Computed values

When monoclinic ordered Cs₀.₅Rb₀.₅Cl₄ in Pc ((100) in-plane biaxial strain of -1.5%) is calculated with HSE06@PBE, the calculated band gap is 3.84 eV.
When orthorhombic Si₂CO₆ in C222 is calculated with PBE, the calculated band gap is 6.12 eV.
We ran PBE on orthorhombic ordered AlP₀.₇₅Sb₀.₂₅ in Amm2 and found that its calculated band gap is 0.44 eV.
When monoclinic ordered GeS₀.₅Se₀.₅ in P2₁/m ((001) in-plane biaxial strain of +1.2%) is calculated with LDA, the calculated band gap is 0.76 eV. When unstrained GeS0.5Se0.5 (alloy, Pnma) is measured, the band gap is 1.28 eV (optical absorption).
When monoclinic TaVNb₂O₁₀ in Cm is calculated with r2SCAN, the calculated band gap is 1.35 eV.
We ran LAK on polar orthorhombic HfO₂ in Pca2₁ ((001) in-plane biaxial strain of +1.5%) and found that its calculated band gap is 5.06 eV. As measured, unstrained HfO2 (monoclinic, P21/c) has a band gap of 5.8 eV.
When orthorhombic Ga₄Al₂P₅As in Pmm2 (P = 3 GPa) is calculated with r2SCAN, the calculated band gap is 1.70 eV.
When trigonal Te is calculated with PBE, the calculated band gap is 0.17 eV. As measured, Te (P3121) has a band gap of 0.33 eV.